Calculated properties

* Nb4CN3 (Pm-3m): SevenNet-l3i5 (machine-learned potential) G_VRH 87.73 GPa, isotropic Young's modulus in the Voigt–Reuss–Hill (VRH) scheme 239.1 GPa, elastic stiffness coefficient c11 544.3 GPa, elastic stiffness coefficient c12 163.3 GPa, elastic stiffness coefficient c44 49.09 GPa, Poisson's ratio from the Hill-averaged bulk and shear moduli 0.363
* cubic PbTiO3 (Pm-3m), started as Pm-3m: PBE+U theoretical bandgap energy 1.92 eV
* Co2RhAl3 (P4/mmm): PBEsol theoretical bandgap energy 0.00 eV
* GaAl2P3 (P3m1), on the lattice of InAl2P3: HSE06 theoretical lowest direct band-gap energy E_dir 2.722 eV
* 6H-SiC (P63mc), +2.4% biaxial strain in the (11-20) plane: PBEsol electron band mass 0.50 m0; vs experiment: unstrained SiC (6H, P63mc): electron mass 0.61 m_e
* full-Heusler FeCo2Ge: RPBE (remark: doubtful) average DOS within approximately ±0.2 eV of the Fermi level 0.563 states/eV per atom, spin polarisation near the Fermi level -32.90 %
* Ca2MgPdHg (Imm2): PBEsol average DOS within approximately ±0.2 eV of the Fermi level 0.568 states/eV per atom
* MgZn3O4 (P3m1), -2.4% biaxial strain in the (0001) plane: PET-OMat-S+D3(BJ) (machine-learned potential) strain energy per atom 9.460 meV per atom, avg. in-plane stress (+ = tension) -5.287 GPa
* LiTlTaP3 (Ama2): PBE average DOS within approximately ±0.4 eV of the Fermi level 0.301 states/eV per atom
* MnRuP2 (P2_1/m): rev-vdW-DF2 mean atomic volume 12.4 Å³/atom
* TaNb2VN4 (R3m), external pressure of 3 GPa: PBE mean atomic volume 10.2 Å³/atom
* Co2SbAsS2 (P2_1), biaxially strained by -1.6% in the (001) plane: PET-MAD-S 1.6 (machine-learned potential) mean atomic volume 15.2 Å³/atom
* LiBiO3 (R-3c): r2SCAN mean atomic volume 11.9 Å³/atom
* ZnCdGa4Se8 (C2): r2SCAN+rVV10 electron band mass 0.16 m0
* BaTiO3 (Pm-3m), in the unit cell of SrTiO3: PET-MAD-S 1.6+D3(BJ) (machine-learned potential) bulk modulus B 229 GPa; vs experiment: unstrained BaTiO3 (cubic perovskite, Pm-3m): bulk modulus 200 GPa
* BiVO4 (Cmmm), on the lattice of BiNbO4: vdW-DF-cx softest optical mode frequency at q = 0 (negative if unstable) -469.0 cm^-1
* Co2Pd2Mn (R3m), +1.2% biaxial strain in the (0001) plane: PBEsol (remark: doubtful) average DOS within approximately ±0.2 eV of the Fermi level 1.036 states/eV per atom, largest single-site spin moment (m_max) 3.364 Bohr magnetons, strain energy per atom 3.656 meV per atom
* Li2TaNbO6 (R3), at 4 GPa: revPBE (remark: doubtful) electron band mass 1.19 m0
* zinc-blende ZnS: PBE (remark: doubtful: it includes the strain energy of another functional's geometry) relative energy vs. the P63mc polymorph -1.87 meV per atom
* MnRuAs (P-62m): r2SCAN average DOS within approximately ±0.2 eV of the Fermi level 0.263 states/eV per atom, spin polarisation near the Fermi level -53.60 %, largest single-site spin moment (m_max) 3.767 Bohr magnetons
* cubic SrTiO3 (Pm-3m), +1% uniaxial strain along [001]: GW (G0W0@PBE) theoretical bandgap energy 3.15 eV; vs experiment: unstrained SrTiO3 (Pm-3m): band gap 3.2 eV (bulk)
* TiSiO4 (Cmmm): HSEsol theoretical bandgap energy 2.59 eV
* Zn2Mn3O5 (I4/mmm): MACE-MPA-0 (machine-learned potential) softest optical mode frequency at q = 0 (negative if unstable) 82.89 cm^-1
* PtGaAl (R-3m): PET-OMat-S (machine-learned potential) mean atomic volume 17.8 Å³/atom
* GeSiAs2Cl2 (C2), biaxially strained by +0.75% in the (001) plane: PBE+D3 mean atomic volume 30.7 Å³/atom
* Ni6MnO8 (R-3m), biaxially strained by +1% in the (0001) plane: PBEsol+U largest single-site spin moment (m_max) 3.146 Bohr magnetons
* HfTiV2O8 (Cm), +2.4% (010) biaxial strain, out-of-plane dimension fixed: PBEsol largest single-site spin moment (m_max) 0.804 Bohr magnetons, strain energy per atom 14.14 meV per atom, avg. in-plane stress (+ = tension) 7.641 GPa
* Sb2Te3 (R-3m), biaxially strained by +0.5% in the (0001) plane: PBE+D3(BJ) lattice strain Δd/d_0 of the (0001) planes -0.496 %
* CoSi2 (I4/mmm): PBEsol mean atomic volume 11.8 Å³/atom; vs experiment: CoSi2 (Fm-3m): volume 12.87 Å³/atom (diffraction)
* CoAl3 (Pm-3m): r2SCAN mean atomic volume 13.3 Å³/atom
* AuNiCu4Ga4 (P4mm): PW91 (remark: doubtful: the k-mesh, or the interpolation on it, may be too coarse) average DOS within approximately ±0.2 eV of the Fermi level 0.362 states/eV per atom
* InGa3P4 (Pm): GFN1-xTB (tight binding) mean atomic volume 23.2 Å³/atom